Calculated properties

formula & space group & system & theory & remark & result & observed \\
\hline
MgIn$_2$Se$_4$ & I$\bar{4}$2m, no. 121 & under biaxial strain of +0.8% in the (110) plane & DFT-HSE06 & - & calculated energy gap 1.95 eV & - \\
AlCl3 & R-3 & at 3 GPa & r2SCAN+D3(BJ) & - & mean atomic volume 20.0 A^3/atom & AlCl3 (C2/m) at ambient pressure: volume 22.09 Å³/atom (diffraction) \\
TiIrCu & Cmcm, no. 63 & under 7.5 GPa & PET-OMAD-S (machine-learned potential) & - & frequency of the lowest Γ-point optical mode (negative values denote imaginary frequencies) 37.98 cm⁻¹ & - \\
ordered InP$_{0.75}$Sb$_{0.25}$ & Pmm2, no. 25 & - & DFT-PBEsol & - & mean atomic volume 27.5 A^3/atom & - \\
PdRh$_2$Ga$_3$ & P4/mmm, no. 123 & - & DFT-PBEsol & without LO-TO splitting & maximum zone-center phonon frequency (no LO-TO splitting) 232 cm⁻¹ & - \\
Rh$_3$Ag & Cmmm, no. 65 & - & DFT (LDA) & - & enthalpy of formation 0.25 eV atom⁻¹ & - \\
Ag2SbAlSe4 & I-4 & - & DFT-PBEsol & - & m$_e$* 0.64 m₀ & - \\
AlAsO$_4$ & Cmmm, no. 65 & - & LAK & - & m$_h$* (harmonic average over directions) 1.304 m₀ & - \\